[r2SCAN meta-GGA] B3 magnesium telluride, +1% strain applied along the [001] axis (remark: without LO-TO splitting): highest zone-center phonon = 239 cm⁻¹; vs experiment: unstrained MgTe (phase not stated): zone-centre TO phonon 235 cm⁻¹ (300 K, Raman spectroscopy)
[optB88-vdW] tantalum monoarsenide (P-62m) (remark: without LO-TO splitting): highest zone-center phonon = 271 cm⁻¹; vs experiment: TaAs (non-centrosymmetric body-centred tetragonal, I41md): highest zone-centre phonon 260.9 cm⁻¹ (single crystal, 300 K, polarized Raman scattering)
[DFT-LDA] MgCd2STe2 (I-4m2) (remark: without LO-TO splitting): highest zone-center phonon = 293 cm⁻¹
[BEEF-vdW] RuIr7 (Fm-3m) (remark: without LO-TO splitting): highest zone-center phonon = 196 cm⁻¹
[DFT-LDA] ZnSnSeO6 (P312) (remark: without LO-TO splitting): highest zone-center phonon = 656 cm⁻¹
[GGA-PBEsol] IrRhCuSi (F-43m) (remark: without LO-TO splitting): highest zone-center phonon = 271 cm⁻¹
[r2SCAN meta-GGA] rhombohedral barium bismuth oxide (R-3), +2.25% [1-100]/[0001] shear strain (remark: doubtful: the cells may differ in a second way, such as a distortion that only some of them made, so their differences needn't come from the stated change; without LO-TO splitting): highest zone-center phonon = 515 cm⁻¹; vs experiment: unstrained BaBiO3 (monoclinic distorted perovskite, C2/m): highest zone-centre phonon 570 cm⁻¹ (Raman scattering)
[HSE06 hybrid DFT] Sb4AlP4As (I-4m2) (remark: without LO-TO splitting): highest zone-center phonon = 425 cm⁻¹
[GGA-PBEsol] NbMoCN (R3m) (remark: without LO-TO splitting): highest zone-center phonon = 715 cm⁻¹
[GGA-PBEsol] CaMgBi (I4/mmm) (remark: without LO-TO splitting): highest zone-center phonon = 233 cm⁻¹
[r2SCAN meta-GGA] Sn2Ge3C (P3m1) (remark: without LO-TO splitting): highest zone-center phonon = 597 cm⁻¹
[GGA-PBEsol] In2GaAl2P5 (I-4m2) (remark: without LO-TO splitting): highest zone-center phonon = 434 cm⁻¹
[HSE06 hybrid DFT] AlGa3S2Se4 (Cm) (remark: without LO-TO splitting): highest zone-center phonon = 481 cm⁻¹
[HSE06 hybrid DFT] Ag2CuSn (Pmmm) (remark: doubtful: it relaxed to a cell whose proportions differ from the given one's by over 8%; without LO-TO splitting): highest zone-center phonon = 154 cm⁻¹
[GGA-PBEsol] K4InI3Br2 (C2/m), +2% strain applied along the [010] axis (remark: without LO-TO splitting): highest zone-center phonon = 125 cm⁻¹
[HSE06 hybrid DFT] PdGa5 (P-62m) (remark: without LO-TO splitting): highest zone-center phonon = 176 cm⁻¹
[PET-OMat-S (machine-learned potential)] Nb6PdGa (Pm-3) (remark: without LO-TO splitting): highest zone-center phonon = 247 cm⁻¹
[PET-OMAD-S (machine-learned potential)] VNb4 (R-3m) (remark: without LO-TO splitting): highest zone-center phonon = 196 cm⁻¹
[r2SCAN meta-GGA] Li2In2Se3Te (C2), cell parameters taken from Li2Ga2Se3Te (remark: without LO-TO splitting): highest zone-center phonon = 418 cm⁻¹
[GAM] InGa2P3 (I-4m2), at 4 GPa (remark: without LO-TO splitting): highest zone-center phonon = 376 cm⁻¹
[r2SCAN meta-GGA] VWSi2C4 (P3m1) (remark: without LO-TO splitting): highest zone-center phonon = 833 cm⁻¹
[GGA-PBEsol] CuAg (Pmmn) (remark: without LO-TO splitting): highest zone-center phonon = 211 cm⁻¹
[rVV10] ZrSeTe (C2/m), -0.8% uniaxial strain along [100] (remark: without LO-TO splitting): highest zone-center phonon = 222 cm⁻¹
[optB88-vdW] AgGaTe2 (I-42d) (remark: without LO-TO splitting): highest zone-center phonon = 190 cm⁻¹